DFT results

crystal, space group, case, theory, mean atomic volume [Å3/atom], expt.
Sn2S3Se, P3m1, -1% biaxial strain in the (0001) plane, SevenNet-0+D3(BJ) (machine-learned potential), 22.5, -
Al2InP3, "Pmm2, No. 25", +1% uniaxial strain along [010], GGA-PBE, 22.6, -
WO3, P4/nmm, -2% biaxial strain in the (110) plane, GGA-PBE, 13.7, unstrained WO3 (P4/nmm): volume 13.83 Å³/atom (diffraction)
In3Te4, R-3m, +0.8% biaxial strain in the (0001) plane, PBE+D3(BJ), 30.4, -
ZnCu2, I4/mmm, -, PET-OMat-S (machine-learned potential), 12.6, -
Sn2Pb3S5, "C2/m, No. 12", -, GGA-PBEsol, 24.9, -
GaInN2, "P3m1, No. 156", +0.5% biaxial strain in the (10-10) plane, GFN1-xTB (tight binding), 15.1, -
Ni8CN, "P4/mmm, No. 123", spins alternating (100) planes, GGA-PBE, 10.4, -
GeCoSi, "F-43m, No. 216", -, SevenNet-0 (machine-learned potential), 13.8, -
SnC (tin carbide), "P6_3mc, No. 186", +1% biaxial strain in the (0001) plane, r²SCAN, 16.4, -
SiSn, "Cm, No. 8", -, GGA-PBEsol, 26.7, -
TiZr5N6, "C2/m, No. 12", -, LDA, 11.2, -